First-principles data

Compound; Space group; Case; Functional; Result; expt.
Pb2SeTe; Pm; +1.5% biaxial strain in the (010) plane; GGA-PBE; cell volume per atom 33.5 Å³/atom; -
Cu6 Ta1 Ti1; Pmm2, #25; -; GGA-PBEsol; E_form -0.02 eV/atom; -
Ga1 In6 Se1 Te6; R3m, #160; -; PET-MAD-S 1.6 (machine-learned potential); bulk elastic modulus 38 GPa; -
NbP (niobium phosphide); I41md, #109; +0.8% uniaxial strain along [110]; GGA-PBEsol; "E_strain 1.156 meV/atom; applied uniaxial stress (σ > 0 for tension) 3.192 GPa"; -
C1 N1 Ti2; R-3m, #166; +6.75% shear strain between [0001] and [11-20]; GGA-PBEsol; "N(E) within ~0.2 eV of E_F 0.319 states/eV per atom; ⟨v_F⟩ 6.043 10⁵ m/s; E_strain 30.16 meV/atom; shear stress component 14.82 GPa"; -
Mg3 Se2 Te1; P63mc, #186; -; GGA-PBEsol; average electron effective mass 0.19 m₀; -
β-Ge3N4; P63/m; -; GGA-PBE; lowest optical phonon frequency at Γ (imaginary shown as negative) 104.6 cm-1; -
O8 Ti1 Zr3; P4/mmm, #123; -; r²SCAN; calculated bandgap energy 1.79 eV; -
In1 N4 Sc2 Y1; Pmm2, #25; +0.8% biaxial strain in the (001) plane; GGA-PBEsol; cell volume per atom 12.6 Å³/atom; -
In3 Mn1 O8 Sr2; P21, #4; -; PBE+U; cell volume per atom 15.4 Å³/atom; -
Mo1 O6 Re1; P4mm, #99; on the lattice of WMoO6; SevenNet-l3i5 (machine-learned potential); bulk elastic modulus 86 GPa; -
Ti2InN MAX phase; -; -; GGA-PBEsol; N(E) within ~0.2 eV of E_F 0.564 states/eV per atom; -
zinc-blende silver bromide; -; -; r2SCAN+D3(BJ)+SOC; Debye temperature (elastic) 56.21 K; AgBr (Fm-3m): Debye temperature 144 K
Y2O2Se (yttrium oxyselenide); P-3m1, #164; -1% uniaxial strain along [0001]; SevenNet-l3i5 (machine-learned potential); "E_strain 0.757 meV/atom; applied uniaxial stress (σ > 0 for tension) -1.371 GPa"; -
rock-salt tin monosulfide; Fm-3m, #225; -; GGA-PBEsol; cell volume per atom 23.6 Å³/atom; volume 24.39 Å³/atom (diffraction)
Cd2ZnSTe2; Imm2; -1% biaxial strain in the (001) plane; GLLB-SC; calculated bandgap energy 1.45 eV; -